First-principles data

## Tl2Hg3Se4 [C2/c]
r2SCAN results
lattice constant a: 12.275 Å
lattice constant b: 6.965 Å
lattice constant c: 13.667 Å
cell angle β: 115.53 degrees

## NaYTe4O10 [P42/nbc]
PBE0 results
lattice constant a: 9.028 Å
lattice constant c: 13.407 Å
measured: a = 8.934, c = 13.485 Å (298 K, diffraction)

## xenotime YPO4 [I41/amd]
HSEsol results
lattice constant a: 6.852 Å
lattice constant c: 5.973 Å
measured: a = 6.878, c = 6.036 Å (xenotime)

## PbCu2O2 [C2/c]
RPBE results
lattice constant a: 8.390 Å
lattice constant b: 8.680 Å
lattice constant c: 6.129 Å
cell angle β: 131.45 degrees
measured: a = 8.223, b = 8.289, c = 6.015 Å (diffraction, on the paper's own axes)

## Be [P63/mmc]
optB86b-vdW results
lattice constant a: 2.265 Å
lattice constant c: 3.555 Å
measured: a = 2.29 Å (hexagonal)

## B2 LuPd
B3LYP results
lattice constant a: 3.480 Å
measured: a = 3.422 Å (diffraction)

## beta-Ge3N4 [P63/m]
PBE0 results
lattice constant a: 8.034 Å
lattice constant c: 3.078 Å
measured: a = 8.028, c = 3.077 Å (β)

## chalcopyrite ZnGeAs2 [I-42d]
HSEsol results
lattice constant a: 5.641 Å
lattice constant c: 11.104 Å
measured: a = 5.672, c = 11.153 Å (chalcopyrite, 298 K)

## wolframite-type MgMoO4
LDA results
lattice constant a: 4.639 Å
lattice constant b: 5.616 Å
lattice constant c: 4.836 Å
cell angle β: 89.96 degrees

## γ-LiAlO2
MS2 results
lattice constant a: 5.153 Å
lattice constant c: 6.232 Å
measured: a = 5.169, c = 6.268 Å (γ)

## orthorhombic AgNbO3 [Pbcm]
optB86b-vdW results
lattice constant a: 5.566 Å
lattice constant b: 5.637 Å
lattice constant c: 15.611 Å
measured: a = 5.546, b = 5.603, c = 15.636 Å (292 K, diffraction, on the paper's own axes)

## alpha-ZrW2O8
HSE06 results
lattice constant a: 9.188 Å
measured: a = 9.155 Å (302 K, diffraction)